DFT results

1. triclinic BaMn2SbO6 (space group P1, No. 1): HSE06 theoretical least direct gap 2.78 eV
2. MnMo2O4 (space group Fd-3m): r²SCAN+U density 5.87 g/cm³
3. tetragonal LuMnGe (space group P4/nmm, No. 129): r2SCAN largest atomic moment 3.66 μB, magnetisation 0.00 T, size of the spin polarisation at Fermi level 0.0 %, lead of parallel spins over the best other order -51 meV per magnetic atom
4. cubic CsCu2As (space group Fd-3m, No. 227): HSEsol theoretical least direct gap 2.23 eV, density 4.06 g/cm³, energy above competing phases 168 meV/atom
5. rhombohedral NaBe2(BO3)F2 (space group R32, No. 155): r2SCAN energy of formation -2.97 eV/atom
6. trigonal RaSr2I6 (space group P-31m, No. 162): DD-RSH-CAM with spin-orbit coupling theoretical excess of the least direct gap over the band gap by DD-RSH-CAM 0.00 eV
7. tetragonal Rb2MnPdF6 (space group P4/mmm, No. 123), element: Pd: r²SCAN+U (U by linear response) band gap by r2SCAN with its own U alone 3.93 eV
8. trigonal Tl2SiTeO6 (space group P-31c, No. 163), compare: mixture: RPBE volume in RPBE 23.07 Å³ per atom, formation energy in RPBE -1.320 eV per atom
9. cubic Li2AgSn (space group F-43m, No. 216): PBE density 5.58 g/cm³, energy above competing phases -53 meV/atom, cohesive energy 2.60 eV/atom, states at Fermi level 0.27 per eV per atom
10. monoclinic Na2PtS3 (space group C2/m, No. 12): HSEsol theoretical band gap 2.04 eV
11. hexagonal LiSc2TaC2 (space group P63/mmc, No. 194): r2SCAN energy of formation -0.59 eV/atom
12. trigonal Li2FeS2 (space group P3m1, No. 156): r²SCAN+rVV10 (remark: the magnetic order is undecided) net moment 0.00 μB/atom
13. MgSe (space group P63/mmc): r²SCAN+rVV10 density 3.52 g/cm³, energy above competing phases 59 meV/atom, cohesive energy 3.67 eV/atom; vs measured: MgSe (phase not stated): density = 4.268 g/cm³, cohesive energy = 662 kJ/mol (heats of formation)
14. tetragonal NiFeO(AsO4) (space group P4122, No. 91): r²SCAN+U theoretical band gap 1.96 eV
15. rhombohedral MnCr2VSe6 (space group R-3, No. 148): r2SCAN theoretical band gap 0.00 eV
16. Cs3As5O9 (space group P31m): r2SCAN density 3.95 g/cm³, energy above competing phases -25 meV/atom, cohesive energy 4.01 eV/atom
17. orthorhombic TiSnSb (space group Fddd, No. 70): r2SCAN volume 21.8 Å³/atom; vs measured: volume = 21.56 Å³/atom (diffraction)
18. monoclinic MnVF5 (space group C2/c, No. 15): PBE energy of formation -2.62 eV/atom
19. SrMn2N2 (space group I4/mmm): r2SCAN density 5.57 g/cm³, cohesive energy 4.21 eV/atom
20. monoclinic CsLiCoS2 (space group P21/c, No. 14): r2SCAN energy of formation -1.15 eV/atom
21. hexagonal CsNdO2 (space group P63/mmc, No. 194): r²SCAN+rVV10 density 6.43 g/cm³, energy above competing phases -79 meV/atom; vs measured: CsNdO2 (β-RbScO2 type, P-6m2): density = 6.28 g/cm³ (powder)
22. trigonal LiMnRuBr6 (space group P312, No. 149): r²SCAN+U+rVV10 volume 25.0 Å³/atom
23. tetragonal Ag2Be3Te4 (space group P-4m2, No. 115): r²SCAN+rVV10 energy of formation -0.24 eV/atom
24. orthorhombic Cs2MoSe4 (space group Pnma, No. 62): r²SCAN+rVV10 energy of formation -1.04 eV/atom